Simulation summary

Crystal; Space group; Case; measured; Method; Remark; Result
tetragonal TiCoGa5; P4/mmm, #123; -; -; BEEF-vdW; -; cell volume per atom 16 A^3/atom
triclinic Ag24OS7Br8; P-1, #2; -; -; r²SCANh; -; heat of formation -0.3 eV/atom
trigonal LuCuZn2O4; P-3m1, #164; -; -; HSE; -; calculated minimum direct energy gap 3.49 eV
cubic Rh2Th2O7; Fd-3m, #227; (1 0 0)-oriented surface; -; r²SCAN; -; surface energy 1.3 J/m2
tetragonal Ca2CuAlO3S; P4/nmm, #129; -; -; the study of doping limits (r²SCAN, against HSE06's band edges); -; "p-type Fermi-level pinning energy above the valence-band maximum -0.35 eV; n-type doping limit below the CBM 2.37 eV"
orthorhombic SiPN; Pnma, #62; -; -; optB86b-vdW; -; "density ρ 2.85 g/cm³; formation energy with respect to competing phases 148 meV/atom"
LiAl3SiB2O10; P21; -; -; r²SCAN; -; magnetic moment per atom 0.0 Bohr magnetons per atom
LuHf2Pt3Sn2Bi; Imm2; (101) surface; -; r²SCAN; may be polar; surface energy 1.6 J/m2
In5SbAs2P2; C2; (42-1) surface; -; r²SCAN+rVV10; -; surface energy 0.7 J/m2
monoclinic NdYBI2Br6; C2, #5; -; -; HSE; 4f levels left out; "calculated minimum direct energy gap 3.41 eV; calculated E_gap with SO coupling 3.27 eV"
orthorhombic Mg2ZnTe3; Cmc21, #36; Cr at the Mg position; -; r²SCAN, against HSE06's band edges; -; "E_C − E_D 2.37 eV; acceptor level above the VBM 1.68 eV; depth of the deepest chromium defect level 1.28 eV"
orthorhombic lanthanum monosilicide; Cmcm, #63; -; -; GGA-PBEsol; -; "modulus of rigidity (G) 41 GPa; Young's modulus of elasticity 103 GPa"
TaS3; P21/m; (102) surface; -; r²SCAN+rVV10; -; surface energy 0.3 J/m2
cubic TiSnF6; Fm-3m, #225; -; -; r²SCAN; -; "density ρ 3.01 g/cm³; formation energy with respect to competing phases 49 meV/atom; cohesive energy 4.81 eV/atom"
monoclinic nickel nitrate; P21/c, #14; -; Ni(NO3)2 (Pa-3): volume 10.85 Å³/atom (diffraction); r²SCAN+U+rVV10; -; cell volume per atom 10 A^3/atom
rhombohedral Sr3Sc4O9; R3, #146; -; -; HSE; -; calculated E_g 5.1 eV